First-principles data

Crystal, Space group, System, measured, Functional, Remark, Result
HfSi3C2Ge2, P3m1, at 12 GPa, -, PET-OMat-S (machine-learned potential), -, volume 13.9 Å³/atom
scandium aluminate, R32, -, -, revPBE, doubtful, electron effective mass 1.89 m_e
Ge3SiO8, C2/m, -0.8% uniaxial strain along [001], -, r²SCAN, -, electron effective mass 0.31 m_e
AuAgCu2, P4/mmm, -, -, PET-OMAD-S (machine-learned potential), -, formation energy 0.00 eV/atom
Ga₂AlAs₂Sb, P3m1, under uniaxial strain of +1% in the [112̄0] direction, -, PBEsol, -, volume 24.8 Å³/atom
silver, -, -, bulk modulus = 100 GPa (fcc), GFN1-xTB (tight binding), -, bulk modulus 112 GPa
Cs₂CaV₄O₁₂, P4/mmm, -, -, TPSS, -, volume 18.2 Å³/atom
PbNb2O6, R3, +1% biaxial strain in the (0001) plane, unstrained PbNb2O6 (R3m): volume = 13.62 Å³/atom (diffraction), PBEsol, -, volume 13.7 Å³/atom
ordered GeS₀.₅Se₀.₅, Pmn2₁, -1.5% (010) biaxial strain, -, rev-vdW-DF2, -, "energy relative to the unstrained cell 3.518 meV/atom; mean in-plane stress, positive in tension -1.645 GPa"
CuCdNiF₆, P3̄1c, -, -, PBE+U, -, lattice constant a 5.291 Å; lattice constant c 9.702 Å
ThFe₂H₂, P6/mmm, -, -, optB86b-vdW, -, computed band gap 0.00 eV
Nb2WMo2, I4/mmm, -1.5% uniaxial strain along [100], -, PET-OMat-S (machine-learned potential), -, "energy relative to the unstrained cell 3.560 meV/atom; uniaxial stress, positive in tension -4.562 GPa"
YCl, -, "sheet, +2.4% biaxial strain in its plane", -, PBE, -, computed band gap 0.00 eV
ThZn₂, P6/mmm, +3.6% shear deformation between [11̄00] and [112̄0], -, r²SCAN, -, lowest optical phonon at the zone centre (negative if imaginary) 110.9 cm⁻¹
AlBN₂, P6̄m2, pressure: 4 GPa, -, LDA (VWN), -, hole mass (harmonic mean over directions) 1.812 m_e
Mg₂CoAlO₅, Ima2, -, -, PBE+U, -, volume 9.8 Å³/atom